Simulation summary

Crystal, Symmetry, System, Functional, Largest single-site spin moment (m_max) [Bohr magnetons], observed
Sr2Co2O5, #123, ferromagnetic, HSEsol, 2.995, "SrCoO2.5 (Ima2): ordered moment = 3.12 μB (for Co, give or take 0.13, the larger of two, on the octahedral site, at 10 K, by neutron diffraction, on a powder)"